Simulation summary

[HSEsol] Bi₂Ge₃O₉ in P6₃/m: average volume per atom = 14.7 Å3/atom; vs experimental value: volume 14.86 Å³/atom (diffraction)
[DFT-LDA] fcc Ca in Fm-3m: average volume per atom = 38.0 Å3/atom; vs experimental value: volume 43.34 Å³/atom (diffraction)
[revPBE+D3] Y₃Al₅O₁₂ garnet: average volume per atom = 10.9 Å3/atom; vs experimental value: volume 10.83 Å³/atom (diffraction)
[DFT (PBEsol)] vacancy-ordered double perovskite dicesium tin hexaiodide: average volume per atom = 42.8 Å3/atom; vs experimental value: volume 43.67 Å³/atom (293 K, diffraction)
[r²SCAN+D3] KInSe₂ in C2/c: average volume per atom = 31.3 Å3/atom; vs experimental value: volume 31.17 Å³/atom (diffraction)
[r²SCAN0] beta1-trinickel silicide: average volume per atom = 10.1 Å3/atom
[r²SCANh] fergusonite lanthanum orthoniobate: average volume per atom = 13.9 Å3/atom; vs experimental value: volume 13.95 Å³/atom (diffraction)
[RPBE] ErPt₃ in Pm3̄m: average volume per atom = 17.6 Å3/atom; vs experimental value: volume 16.63 Å³/atom (diffraction)
[SCAN] barium iridium trioxide in Pm3̄m: average volume per atom = 13.0 Å3/atom; vs experimental value: volume 13.79 Å³/atom (diffraction)
[PBE0] rock-salt TmAs in Fm-3m: average volume per atom = 23.4 Å3/atom; vs experimental value: volume 23.28 Å³/atom (diffraction)
[BEEF-vdW] FeB-type manganese monoboride: average volume per atom = 8.4 Å3/atom; vs experimental value: volume 8.58 Å³/atom (diffraction)
[DFT-LDA] high-temperature monoclinic Bi₂MoO₆: average volume per atom = 14.2 Å3/atom; vs experimental value: Bi2MoO6 (Pca21): volume 13.59 Å³/atom (diffraction)
[BEEF-vdW] Cd₄P₂I₃ in Pbca: average volume per atom = 30.9 Å3/atom; vs experimental value: volume 28.83 Å³/atom (diffraction)
[revPBE+D3] D024 ZrPd3 in P63/mmc: average volume per atom = 15.5 Å3/atom; vs experimental value: volume 15.74 Å³/atom (diffraction)
[PBE+D3] cerium tritelluride in Cmcm: average volume per atom = 29.9 Å3/atom; vs experimental value: CeTe3 (Ama2): volume 31.13 Å³/atom (diffraction)
[DFT (r2SCAN)] γ-dinickel orthosilicate: average volume per atom = 9.3 Å3/atom; vs experimental value: volume 9.30 Å³/atom (293 K, diffraction)